DFT results

| Formula | Space group | Functional | Remark | Atomic volume [Å³/atom] | measured |
|---|---|---|---|---|---|
| monoclinic GeSi3 | P2/m | DFT-PBE | - | 21.2 | - |
| monoclinic Zr3SiO8 | P2/m | DFT-r2SCAN | - | 11.6 | - |
| orthorhombic ZrTiSi2 | Pmn21 | DFT-PBEsol | - | 15.9 | - |
| WTiO4 | I-4m2 | CHGNet 0.3.0 (machine-learned potential) | doubtful: it relaxed to a cell whose proportions differ from the given one's by over 8% | 12.7 | - |
| rhombohedral PdBr2 | R-3m | DFT (LDA) | - | 22.1 | PdBr2 (C2/c): volume = 27.39 Å³/atom (diffraction) |
| Sr2SeS | P4/mmm | AM05 | - | 28.6 | - |
| Li4Mg8GaAg3 | Pm-3m | revTPSS | - | 18.1 | - |
| CoC2N2S2 | C2/m | rev-vdW-DF2 | - | 14.7 | volume = 16.55 Å³/atom (2 K, diffraction) |
| tetragonal InGaAl2Sb4 | I-42m | DFT-PBE | - | 31.4 | - |
| tetragonal Mg2HfSiAs4 | I-4 | DFT-PBEsol | - | 25.4 | - |
| orthorhombic Fe3Co | Cmmm | DFT-PBEsol | - | 10.9 | - |
| In6AlBN2P6 | Imm2 | DFT-PBE | - | 20.9 | - |
| orthorhombic Zr2Sc4VTe2 | Amm2 | PET-MAD-S 1.6 (machine-learned potential) | - | 22.4 | - |
| tetragonal Ti2Cu | I4/mmm | PET-OMat-S (machine-learned potential) | - | 15.4 | - |
| cubic Ga4Sb3P | P-43m | PET-MAD-S 1.6 (machine-learned potential) | - | 26.5 | - |
| monoclinic GaAl4As5 | Cm | DFT-PBEsol | - | 23.0 | - |
| trigonal CaInAl2As | P3m1 | PET-OMat-S (machine-learned potential) | - | 24.5 | - |
| rhombohedral FePt | R-3m | SevenNet-l3i5 (machine-learned potential) | - | 14.3 | FePt (P4/mmm): volume = 13.80 Å³/atom (diffraction) |
| tetragonal RuNiSi4 | P4/mmm | MACE-MPA-0 (machine-learned potential) | doubtful: it relaxed to a cell whose proportions differ from the given one's by over 8% | 14.4 | - |
| HfWC | P3m1 | DFT-r2SCAN | - | 14.0 | - |
| monoclinic Mg2Zn2STe3 | Cm | DFT-PBEsol | - | 27.8 | - |
| monoclinic HfZrCl8 | P2 | PBE+D3(BJ) | - | 27.7 | - |
| monoclinic Co6Pd | C2/m | PET-OMat-S (machine-learned potential) | - | 11.6 | - |
| cubic BaSrPbHfO6 | F-43m | DFT-PBEsol | - | 14.6 | - |